Simulation summary

Compound & Space group & Case & Method & Remark & Magnetic moment per atom [Bohr magnetons per atom] & observed \\
\hline
CdCo3Ge2 & P6/mmm & - & HSE03 & - & 0.7 & - \\
half-Heusler ErPtBi & - & - & optB86b-vdW+U & - & 1.0 & - \\
CoCu$_2$In$_2$ & P3m1 & - & WC & doubtful & 0.1 & - \\
Cs$_2$MoF$_5$ & P4/mmm & -1.5% isotropic strain within the (001) plane & r2SCAN & not the ground state & 0.4 & - \\
FeCo2Ga & Fm-3m & +2.4% biaxial strain in the (001) plane & rSCAN & - & 1.3 & unstrained FeCo2Ga (Fm-3m): net moment 1.26 μB/atom \\
MnGe (manganese monogermanide) & P6/mmm & lattice fixed to that of MnSn & LDA & - & 1.0 & unstrained MnGe (B20, P213): saturation moment per atom 0.95 μB (in a saturating field, 5 K, approximate; field-induced technical saturation above about 13 T, helimagnet, magnetization curves) \\
Li3CeBi2 & P-3m1 & +1.5% biaxial strain in the (10-10) plane, other dimensions held & HISS & - & 0.2 & - \\
L12 PtCo$_3$ & - & - & r2SCAN & - & 1.6 & - \\
D019 Fe$_3$Sn & P6$_3$/mmc & +0.5% [1$\bar{1}$00] uniaxial strain & HSE12 & - & 2.2 & unstrained Fe3Sn (P63/mmc): saturation moment per atom 1.7 μB (single crystal, 2 K, SQUID magnetometry) \\
FeSbO$_4$ (ferric antimonate) & Cmmm & - & HSE06 & - & 0.8 & - \\
Ni$_2$Au & I4/mmm & - & LDA & - & 0.3 & - \\
RhAg & Pm$\bar{3}$m & - & r2SCAN+SOC & - & 0.6 & - \\
EuPtAgGe$_2$ & I$\bar{4}$m2 & - & r2SCAN & not the ground state & 1.4 & - \\
CoSiSO$_2$ & Pmc2$_1$ & external pressure of 4 GPa & MS-B86bl & - & 0.2 & - \\
NiRu & Pm-3m & on the lattice of NiMn & HSE06 & - & 0.4 & - \\
CuSnO$_2$ & P6$_3$/mmc & - & LDA+SOC & - & 0.3 & - \\
MnNiCu2 & I4/mmm & on the lattice of MnPtCu2 & HSE06 & - & 1.3 & - \\
ReTiMoS$_6$ & P3m1 & - & r2SCAN+D3(BJ) & - & 0.1 & - \\
SnMoO$_4$ & I4$_1$md & - & optB86b-vdW & not the ground state & 0.3 & - \\
MnF$_2$Cl$_2$ & P2/c & external pressure of 4.5 GPa & PBEsol+SOC & - & 0.6 & - \\
MnNi$_2$Zn$_4$ & R$\bar{3}$m & - & LDA & - & 0.5 & - \\
Rh$_3$CuNi$_4$ & P4/mmm & lattice fixed to that of Rh$_3$CuAl$_4$ & PBEsol & - & 0.2 & - \\
L12 CoPt$_3$ & - & +3% biaxial strain parallel to (001), zero out-of-plane strain & LDA & - & 0.8 & unstrained Co0.25Pt0.75 (Pm-3m): saturation moment per atom 0.61 μB \\
RhMn & Pm-3m & on the lattice of RhGa & HSE12s & - & 2.5 & - \\